Hf2TiPd2Ni2Sb4 in Pm by PET-OMat-S (machine-learned potential) (remark: without LO-TO splitting) -> top zone-centre optical mode 235 1/cm
TiWNi2Al4 in Pmm2 by PET-OMat-S (machine-learned potential) (remark: without LO-TO splitting) -> top zone-centre optical mode 377 1/cm
MnNi2Al3 in P4/mmm by PBEsol (remark: not the ground state; without LO-TO splitting) -> top zone-centre optical mode 359 1/cm
C6H10Cl4N4Pd in P-1 by rVV10 (remark: without LO-TO splitting) -> top zone-centre optical mode 3209 1/cm
LiCdBN2 in I-4m2 by PET-OMAD-S (machine-learned potential) (remark: without LO-TO splitting) -> top zone-centre optical mode 1674 1/cm
Y5Mn3Sb8 in R-3m by MACE-MPA-0 (machine-learned potential) (remark: without LO-TO splitting) -> top zone-centre optical mode 190 1/cm
NaCuBrI in P3m1, on the lattice of AgCuBrI by PET-OMat-S (machine-learned potential) (remark: without LO-TO splitting) -> top zone-centre optical mode 204 1/cm
AuCu5P in P4/mmm by PET-OMat-S (machine-learned potential) (remark: without LO-TO splitting) -> top zone-centre optical mode 310 1/cm
CaCuF6 in R-3 by SevenNet-0 (machine-learned potential) (remark: without LO-TO splitting) -> top zone-centre optical mode 474 1/cm
Hf3S5Se in Cm by PET-MAD-S 1.6+D3(BJ) (machine-learned potential) (remark: without LO-TO splitting) -> top zone-centre optical mode 326 1/cm
SrMgSb in I4/mmm by PET-MAD-S 1.6 (machine-learned potential) (remark: without LO-TO splitting) -> top zone-centre optical mode 230 1/cm
MgZn3Hg2S6 in P1 by MACE-MPA-0 (machine-learned potential) (remark: without LO-TO splitting) -> top zone-centre optical mode 324 1/cm
W3Hf2Ta3C8 in P2/m by MACE-MPA-0 (machine-learned potential) (remark: without LO-TO splitting) -> top zone-centre optical mode 651 1/cm
Cs2NaVI6 in P-3m1 by MACE-MPA-0 (machine-learned potential) (remark: without LO-TO splitting) -> top zone-centre optical mode 186 1/cm
Rb2BaZn2S4 in C2/m by PBEsol (remark: without LO-TO splitting) -> top zone-centre optical mode 318 1/cm
C2Cl4N3P in Cmcm, at 4 GPa by PET-MAD-S 1.6+D3(BJ) (machine-learned potential) (remark: without LO-TO splitting) -> top zone-centre optical mode 1551 1/cm
MnAl6Sn2 in P-62m by PBEsol (remark: without LO-TO splitting) -> top zone-centre optical mode 327 1/cm
Ta2HfSiC4 in P3m1 by PET-OMat-S (machine-learned potential) (remark: without LO-TO splitting) -> top zone-centre optical mode 714 1/cm
HfPo in F-43m by PET-MAD-S 1.6 (machine-learned potential) (remark: without LO-TO splitting) -> top zone-centre optical mode 144 1/cm
Ca2HfO4 in I4/mmm by SevenNet-l3i5 (machine-learned potential) (remark: without LO-TO splitting) -> top zone-centre optical mode 642 1/cm
ZrCu2Ga in P63/mmc by PET-MAD-S 1.6 (machine-learned potential) (remark: without LO-TO splitting) -> top zone-centre optical mode 231 1/cm
Mg2GeO4 in I-42d by r2SCAN (remark: without LO-TO splitting) -> top zone-centre optical mode 779 1/cm; vs lab value: Mg2GeO4 (Fd-3m): highest zone-centre phonon 777 cm⁻¹ (powder, Raman)
C40 CrSi2 in P6222, +0.5% uniaxial strain along [0001] by PBEsol (remark: without LO-TO splitting) -> top zone-centre optical mode 480 1/cm; vs lab value: CrSi2 (P6222): highest zone-centre phonon 456 cm⁻¹ (the highest Raman-active mode, at 295 K, by Raman spectroscopy, on a single crystal)
ordered In0.8Ga0.2As0.8Sb0.2 in R3m by PET-OMAD-S (machine-learned potential) (remark: without LO-TO splitting) -> top zone-centre optical mode 241 1/cm
IrNi4 in Immm by PET-OMat-S (machine-learned potential) (remark: without LO-TO splitting) -> top zone-centre optical mode 259 1/cm
CS2 in P42/mnm, +2.25% biaxial strain in the (001) plane by PET-OMAD-S+D3(BJ) (machine-learned potential) (remark: doubtful: it relaxed to a cell whose proportions differ from the given one's by over 8%; without LO-TO splitting) -> top zone-centre optical mode 1517 1/cm; vs lab value: unstrained CS2 (Cmce): highest zone-centre phonon 1530 cm⁻¹ (ATR infrared)
Fe3Pt2PdNi6 in Pmm2 by MACE-MPA-0 (machine-learned potential) (remark: without LO-TO splitting) -> top zone-centre optical mode 249 1/cm
ordered Cd0.6Hg0.4S in Imm2 by PBEsol (remark: without LO-TO splitting) -> top zone-centre optical mode 287 1/cm
NaLi2Y3S6 in C2/m by PBEsol (remark: without LO-TO splitting) -> top zone-centre optical mode 290 1/cm
NaAgGa2S4 in I-42m by MACE-MPA-0 (machine-learned potential) (remark: without LO-TO splitting) -> top zone-centre optical mode 311 1/cm
PdAg2F5 in C2/m by SevenNet-l3i5 (machine-learned potential) (remark: without LO-TO splitting) -> top zone-centre optical mode 419 1/cm
Sr2Pt3ZnSb4 in P-4m2 by PET-OMat-S (machine-learned potential) (remark: without LO-TO splitting) -> top zone-centre optical mode 170 1/cm